Computed values

| formula | symmetry | measured | functional | result |
|---|---|---|---|---|
| Ag2Lu | I4/mmm | - | AM05 | formation energy per atom -0.3 eV/atom |
| OsO4 | C2/c | OsO4 (C2): volume 16.43 Å³/atom (diffraction) | HSE06 | V/N 21 A^3/atom |
| Ag7P3PbS12 | P21/c | volume 21.37 Å³/atom (293 K, diffraction) | revPBE+D3 | V/N 20 A^3/atom |
| BiEuO9W2 | Pnma | a = 32.295, b = 5.652, c = 3.985 Å (293 K, diffraction, on the paper's own axes) | HSE06 | lattice parameter a 32.442 Å; b 5.666 Å; c-axis lattice parameter 3.992 Å |
| CuAl2-type BFe2 | - | saturation moment per atom 1.27 μB (CuAl2 type) | vdW-DF2 | magnetic moment per atom 1.3 μ_B/atom |
| fcc Ir | - | C44 256 GPa (fcc, 298 K) | BLYP | c33 493 GPa; c44 204 GPa; c66 204 GPa |
| CoZr2 | I4/mcm | a = 6.36, c = 5.509 Å (polycrystal, powder XRD) | PBEsol | lattice parameter a 6.261 Å; c-axis lattice parameter 5.407 Å |
| CsCl-type RuZr | - | formation enthalpy -150 kJ/mol (calorimetry) | optB88-vdW | formation energy per atom -0.7 eV/atom |